W$_{2}$MoGeSi$_{5}$ (space group P1), Pb dopant on a Ge site (Pb$_{Ge}$), 1 of 4 replaced by r2SCAN+SOC -> density of states within about 0.4 eV of the Fermi energy 0.122 states/eV per atom
GeSi$_{3}$ (space group R$\bar{3}$), neutral Ge vacancy defect (v$_{Ge}$), 32-atom supercell by GFN1-xTB (tight binding) -> density of states within about 0.4 eV of the Fermi energy 0.319 states/eV per atom
WGeSi (space group Amm2), Mn substituting for W (site 2 of 3), 25% Mn by r²SCAN -> density of states within about 0.4 eV of the Fermi energy 0.242 states/eV per atom, spin polarization near the Fermi level 30.40 %, net spin magnetisation per cell 1.108 μB, maximum atom-resolved spin moment 1.628 μB
barium nickel germanide Ba$_{2}$Ni$_{5}$Ge$_{4}$ (space group C2/m) by r²SCAN -> density of states within about 0.4 eV of the Fermi energy 0.556 states/eV per atom
Fe2GaO4 (space group Fd-3m) by PBE+U -> density of states within about 0.4 eV of the Fermi energy 0.320 states/eV per atom, spin polarization near the Fermi level -100 %, maximum atom-resolved spin moment 4.147 μB
Fe$_{2}$Co$_{3}$Ag$_{3}$ intermetallic (space group P4mm) by PBEsol -> density of states within about 0.4 eV of the Fermi energy 0.875 states/eV per atom, spin polarization near the Fermi level -59.26 %, maximum atom-resolved spin moment 2.860 μB
NbWMo intermetallic (space group P3m1), neutral Nb antisite on the W site (Nb$_{W}$), 27-atom supercell by TPSS -> density of states within about 0.4 eV of the Fermi energy 0.512 states/eV per atom
cobalt nickel silicide CoNiSi$_{4}$ (space group Imma) by r²SCAN -> density of states within about 0.4 eV of the Fermi energy 0.176 states/eV per atom
CoCu$_{5}$ intermetallic (space group P$\bar{3}$m1) by rev-vdW-DF2 -> density of states within about 0.4 eV of the Fermi energy 0.539 states/eV per atom, spin polarization near the Fermi level -38.06 %, maximum atom-resolved spin moment 1.464 μB
AlB2-type manganese diboride by LAK -> density of states within about 0.4 eV of the Fermi energy 0.131 states/eV per atom, maximum atom-resolved spin moment 3.204 μB [lab value: ordered moment 2.6 μB (powder, for Mn, neutron diffraction)]
MoSi$_{4}$C$_{5}$ (space group R3m) by r²SCAN (remark: doubtful: the average over energy may be far from the value at the Fermi level itself, and can even change the other way) -> density of states within about 0.4 eV of the Fermi energy 0.174 states/eV per atom
CuIn2S4 (space group Fd-3m) by LDA (remark: doubtful) -> density of states within about 0.4 eV of the Fermi energy 0.510 states/eV per atom
niobium tungsten molybdenum selenide NbW$_{2}$MoSe$_{8}$ (space group Pmm2), Ga dopant on a W site (Ga$_{W}$) (site 2 of 2), 1 of 4 replaced by r2SCAN+rVV10 -> density of states within about 0.4 eV of the Fermi energy 0.293 states/eV per atom
tantalum niobium nitride TaNb$_{3}$N$_{4}$ (space group Pmm2), neutral N vacancy defect (v$_{N}$) (next to 5 Nb and 1 Ta), 32-atom supercell by LDA -> density of states within about 0.4 eV of the Fermi energy 0.295 states/eV per atom
titanium ruthenium oxide TiRuO$_{4}$ (space group P$\bar{4}$2$_{1}$m), neutral Ti vacancy defect (v$_{Ti}$), 24-atom supercell by AM05 -> density of states within about 0.4 eV of the Fermi energy 0.591 states/eV per atom
niobium titanium oxide NbTiO$_{4}$ (space group Cmmm) by revPBE (remark: doubtful: the average over energy may be far from the value at the Fermi level itself, and can even change the other way) -> density of states within about 0.4 eV of the Fermi energy 0.463 states/eV per atom
copper indium selenide (space group R3m) by PBEsol -> density of states within about 0.4 eV of the Fermi energy 0.151 states/eV per atom
indium gallium antimonide In$_{2}$GaSb$_{3}$ (space group P3m1), neutral Sb antisite on the In site (Sb$_{In}$) (site 1 of 2), biaxially strained by +2% in the (0001) plane ({111} in cubic notation), cell of 24 atoms by PBEsol -> density of states within about 0.4 eV of the Fermi energy 0.184 states/eV per atom
HfZr3CN3 (space group Pmmm), Mo substituting for Hf, 1 in 4 by vdW-DF-cx -> density of states within about 0.4 eV of the Fermi energy 0.276 states/eV per atom
Ni4GeSi3 (space group Amm2) by r²SCAN -> density of states within about 0.4 eV of the Fermi energy 0.289 states/eV per atom
FeCoPtNi intermetallic (space group Pm) by WC -> density of states within about 0.4 eV of the Fermi energy 1.089 states/eV per atom, spin polarization near the Fermi level -38.42 %, maximum atom-resolved spin moment 2.728 μB
NbWS$_{2}$Se$_{2}$ (space group P$\bar{6}$m2), Bi dopant on a Nb site (Bi$_{Nb}$), 1 of 4 replaced by GFN1-xTB (tight binding) -> density of states within about 0.4 eV of the Fermi energy 0.399 states/eV per atom
Nb2Cr2CN (space group P4mm), Al substituting for Cr (next to 1 C), 1 in 8 by PBE -> density of states within about 0.4 eV of the Fermi energy 0.535 states/eV per atom, spin polarization near the Fermi level -1.09 %, net spin magnetisation per cell 0.458 μB, maximum atom-resolved spin moment 0.289 μB
B$_{2}$NAs (space group Pm) by WC -> density of states within about 0.4 eV of the Fermi energy 0.122 states/eV per atom
indium sodium oxide InNa$_{3}$O$_{2}$ (space group Pmmm), Zn dopant on an In site (Zn$_{In}$), 1 of 4 replaced by r²SCAN -> density of states within about 0.4 eV of the Fermi energy 0.176 states/eV per atom
FeCo$_{3}$ intermetallic (space group P4/mmm), Ni dopant on a Co site (Ni$_{Co}$) (next to 12 Co), 1 of 24 replaced by r²SCAN -> density of states within about 0.4 eV of the Fermi energy 0.733 states/eV per atom, spin polarization near the Fermi level -66.20 %, net spin magnetisation per cell 65.03 μB, maximum atom-resolved spin moment 2.899 μB
SrCa intermetallic (space group Pmma) by RPBE -> density of states within about 0.4 eV of the Fermi energy 1.353 states/eV per atom
ruthenium iridium oxide RuIr$_{3}$O$_{8}$ (space group Cmmm), Sb dopant on an Ir site (Sb$_{Ir}$) (site 2 of 2), 1 of 6 replaced by SCAN -> density of states within about 0.4 eV of the Fermi energy 0.410 states/eV per atom
molybdenum ruthenium phosphide MoRuP (space group P31m), neutral P vacancy defect (v$_{P}$) (9-fold site), 27-atom supercell by PBE -> density of states within about 0.4 eV of the Fermi energy 0.777 states/eV per atom
Pt$_{3}$Ga$_{7}$ intermetallic (space group Im$\bar{3}$m) by PBE -> density of states within about 0.4 eV of the Fermi energy 0.228 states/eV per atom
Heusler FeCo2In (space group Fm-3m), Pt substituting for Co, 1 in 16 by PBEsol (remark: doubtful: the average over energy may be far from the value at the Fermi level itself, and can even change the other way) -> density of states within about 0.4 eV of the Fermi energy 0.613 states/eV per atom, spin polarization near the Fermi level -34.11 %
PbSiGe$_{2}$ (space group R3m), Sb dopant on a Ge site (Sb$_{Ge}$) (next to 1 Pb and 3 Si), 1 of 14 replaced by PBEsol -> density of states within about 0.4 eV of the Fermi energy 0.221 states/eV per atom